low-density a-InGaZnO4 (ρ = 5.24 g/cm³), O vacancy (charge +1; the missing O was bonded to 1 Ga and 3 Zn; nearest metals Ga at 1.8 Å, Zn at 2.5 Å, Zn at 2.5 Å, Zn at 2.7 Å and Zn at 3.7 Å) by hybrid DFT (HSE06) (remark: not checked against measurements; a learned potential made the glass) -> energy relative to the average of the two neighboring charge states (positive if this form is never stable) 1.32 eV
beta-Si3N4 in #176, phosphorus–vacancy complex (P_Si–V_N), charge -1, spin 1/2, on the N site with 3 Si at a mean 1.74 Å, about C1 symmetry, nucleus: P with 3 N at 1.74 to 1.78 Å, part of the defect and with the most spin by DD-PBE0 on HSE06 geometries (remark: this charge is never the stable one; the isotropic part lacks core polarization) -> A_iso(³¹P) -174 MHz, dipolar ³¹P hyperfine coupling T (A∥ = A_iso + 2T) 50.2 MHz
Zn–Te pair (neutral atoms, isolated), lowest electronic state found, the interaction energy over the bare nuclei's repulsion by scalar-relativistic r²SCAN (remark: not checked against measurements) -> V(r)/[Z₁Z₂e²/(4πε₀r)] at a separation of 1.3 Å 0.00237, V(r)/[Z₁Z₂e²/(4πε₀r)] at a separation of 1.4 Å 0.00163, V(r)/[Z₁Z₂e²/(4πε₀r)] at a separation of 1.5 Å 0.00110, V(r)/[Z₁Z₂e²/(4πε₀r)] at a separation of 1.6 Å 0.000717, V(r)/[Z₁Z₂e²/(4πε₀r)] at a separation of 1.8 Å 0.000247, V(r)/[Z₁Z₂e²/(4πε₀r)] at a separation of 2 Å 1.51e-05
orthorhombic IrSi(102) surface in #62, outer planes as cut: Si/Ir/Ir/Si at depths of 0.0/0.6/1.1/1.7 Å, axes: 5.6 × 3.3 × 6.3 Å by rev-vdW-DF2 (remark: not checked against measurements) -> work function 5.12 eV; vs observed: IrSi (Pnma): work function 5.08 eV (photoemission in UHV)
bare NiSi(010), in the setting Pnma, whose b is the shortest axis, N atom (in H7NSi3; bonded to 3 Si, and to Si of the surface) of reacted trisilylamine (split into H7NSi3 (on Ni and Si), H (on Si) and H (on Ni)), coverage 0.89 per nm² by r²SCAN on r²SCAN+rVV10 geometries (remark: the thin slab distorts; the surface is metastable, as it has a lower form; other products may be lower) -> Bader atomic charge q(N) in the electronic ground state -2.36 e, QTAIM charge of N in the presence of the core hole, including the hole's charge -1.82 e, adsorbate Bader electron gain in the core-hole state (overstates charge transfer) 0.72
clean Ru(0001), Cl atom (in Cl3Hf; bonded to Hf) of the adsorbed product of the step HfCl4 → HfCl3* + Cl*, coverage 0.99 per nm² by PBEsol ΔSCF on r²SCAN+rVV10 geometries (remark: its lab check passed, but had no case like this; the product may have lower forms) -> BE(Cl 2p3/2) relative to the Fermi edge with single-line experimental calibration 198.70 eV
In-Zn-O in the amorphous phase (In:Zn at. ratio 2:1), O atom (bonded to 4 In at 2.09 to 2.23 Å), defect-free, quenched sample 2 by r²SCAN with semicore states (remark: such values missed their lab check; a learned potential made the glass) -> electric quadrupole coupling constant C_Q of the O-17 nucleus 1.48 MHz
gas-phase reaction [TiMe4]2 → 2 TiMe4 by CCSD(T)//PBE0-D3(BJ) (remark: not checked against measurements) -> enthalpy change of dissociation at 298 K 35.4 kJ mol⁻¹